Ba₂InSbSe₅ (Cmc2₁, no. 36) was studied in vdW-DF3-opt2, where its ΔH_f equals -1.22 eV/atom.
PtCu₃ (Pm3̄m, no. 221) was studied in HSE06, corrected for spin-orbit coupling, where its ΔH_f equals -0.17 eV/atom. As measured, it has a formation enthalpy of -43.19 kJ/mol (powder, direct synthesis calorimetry).
cubic SiAs₂ was studied in PBE, where its ΔH_f equals 0.04 eV/atom. Experimentally, SiAs2 (Pbam) has a formation enthalpy of -11.1 kJ/mol, or -0.03835 eV/atom (298 K, direct synthesis drop calorimetry).
Within PBE0, LaRh (Cmcm) is found to have a ΔH_f of -0.91 eV/atom. Experiment gives LaRh (Cmcm) a formation enthalpy of -113 kJ/mol (298 K, high temperature calorimetry).
Within r2SCAN+D4, sphalerite-type CuF is found to have a ΔH_f of -0.91 eV/atom.
Within vdW-DF2, PbB₄O₇ (Pmn2₁, no. 31) is found to have a ΔH_f of -2.40 eV/atom. As measured, it has a formation enthalpy of -2.468 eV/atom (298 K).
orthorhombic Ag₈SiS₆ was studied in PBE (remark: it relaxed far from the starting structure), where its ΔH_f equals -0.21 eV/atom.
Within LDA, Ti₂Ag (I4/mmm, no. 139) is found to have a ΔH_f of -0.08 eV/atom. Experiment gives Ti2Ag (I4/mmm) a formation enthalpy of -6.901 kJ/mol (powder, direct synthesis calorimetry).
Within r2SCAN+D4, orthorhombic BaBr₂ (Pnma, no. 62) is found to have a ΔH_f of -2.56 eV/atom. As measured, it has a formation enthalpy of -758 kJ/mol (PbCl2 type).
half-Heusler ErPdBi was studied in PBE, where its ΔH_f equals -0.93 eV/atom.
Within OFR2, C11b WSi₂ is found to have a ΔH_f of -0.30 eV/atom. As measured, it has a formation enthalpy of -0.318 eV/atom (C11 tetragonal).
rutile MgF₂ (geometry optimized with r2SCAN) was studied in RPA, where its ΔH_f equals -3.82 eV/atom. In the lab, MgF2 (P42/mnm) shows a formation enthalpy of -1102 kJ/mol (sellaite, 298 K).